DFT results

In3BP4 (space group P-43m) (at 1 GPa) was studied in GLLB-SC, where its mean electron effective mass equals 0.27 electron masses.
Bi2ScSbTe6 (space group R3m) (+2.4% biaxial strain in the (0001) plane) was studied in DFT (LDA), where its mean electron effective mass equals 0.27 electron masses.
Within DFT (LDA), HfBaO2S (space group P4/mmm) (at 3 GPa) is found to have a calculated smallest direct gap of 2.105 eV.
Within DFT-PBE, pyrochlore Ru2Cd2O7 is found to have a density of states within about 0.4 eV of the Fermi level of 0.653 states/eV per atom.
Within AM05, the zirconium tantalum niobium nitride ZrTaNb2N4 (space group P-6m2) (+3% uniaxial strain along [0001], other dimensions held) is found to have a density of states within about 0.2 eV of the Fermi level of 0.234 states/eV per atom.
2H-ScCuO2 (space group P6_3/mmc) was studied in SCAN, where its calculated band gap equals 2.6 eV. In experiments on ScCuO2 (phase not stated), the band gap is 3.5 eV.
Within DFT-PBE, the yttrium tantalum niobium oxide Y2TaNbO8 (space group Immm) is found to have a volume of 13 Å³ per atom.
Within DFT-PBEsol, the lutetium rhodium cobalt carbide Lu2RhCoC2 (space group Pmmm) is found to have a volume of 14 Å³ per atom.
the yttrium gallium aluminum nitride YGaAl2N4 (space group P3m1) was studied in DFT (LDA) (remark: without LO-TO splitting), where its highest zone-center phonon frequency equals 803 cm⁻¹.
moissanite-6H (SiC) was studied in hybrid DFT (HSE06), where its calculated band gap equals 2.9 eV. Experimentally, SiC (P63mc) has a band gap of 3.0 eV (6H, indirect).
Within HSE06@PBE, AlPS4 (space group I222) is found to have a calculated smallest direct gap of 3.702 eV.
Within DFT-PBEsol, the magnesium zinc sulfide MgZn4S5 (space group R3m) (+3% biaxial strain in the (0001) plane) is found to have a strain normal to the (0001) plane of -1.966 %.
Within SevenNet-l3i5 (machine-learned potential), Ag4ClI3 (space group Cm) (at 0.5 GPa) is found to have a volume of 34 Å³ per atom.
Hf6CN5 (space group C2/m) was studied in DFT (r2SCAN), where its density of states within about 0.4 eV of the Fermi level equals 0.242 states/eV per atom.
Within DFT (r2SCAN), the silver antimonide Ag3Sb (space group Pmm2) is found to have a lattice constant a of 3.245 Å, a lattice constant b of 4.700 Å, a lattice constant c of 5.166 Å, a density of 9.386 g/cm³ and a mean distance to the nearest neighbour of 2.917 Å. When Ag3Sb (Pmm2) is measured, a = 2.979, b = 4.813, c = 5.215 Å (diffraction, on the paper's own axes) and the density is 9.74 g/cm³ (dyscrasite).
the lithium yttrium telluride LiYTe2 (space group R-3m) was studied in DFT-PBEsol, where its calculated smallest direct gap equals 1.958 eV.
Within PBE0@PBE, cubic perovskite ZrBaO3 is found to have a calculated band gap of 5.8 eV. Experimentally, it has a band gap of 4.97 eV (powder, 295 K, diffuse reflectance).
Within DFT-PBEsol, zincblende SiSn is found to have a formation energy of 0.1 eV per atom.
Within DFT-PBE, the potassium lithium tantalum oxide KLiTa2O6 (space group R3) is found to have a mean electron effective mass of 0.65 electron masses.
YSbTe4 (space group P-6m2) was studied in PBE+D3(BJ), where its density equals 6.288 g/cm³, its mean distance to the nearest neighbour equals 3.052 Å, its lattice constant a equals 4.226 Å, its lattice constant c equals 12.31 Å and its mean distance from the Y site to its 6 nearest neighbours equals 3.016 Å.
Li6LaYBi4 (space group P2/m) was studied in DFT-PBE, where its volume equals 24 Å³ per atom.
Within DFT-PBEsol, hexagonal GaP (-0.5% uniaxial strain along [11-20]) is found to have a volume of 20 Å³ per atom. Experimentally, unstrained GaP (F-43m) has a volume of 20.24 Å³/atom (diffraction).
Within DFT (r2SCAN), the titanium nitride TiN (-0.5% uniaxial strain along [001]) is found to have a volume of 9 Å³ per atom. Experiment gives unstrained TiN (Fm-3m) a volume of 9.51 Å³/atom (diffraction).
the lead zirconium titanium oxide Pb3ZrTi2O9 (space group Cmmm) (at 6 GPa) was studied in r2SCAN+rVV10, where its hole mass (harmonic mean over directions) equals 0.468 m_e.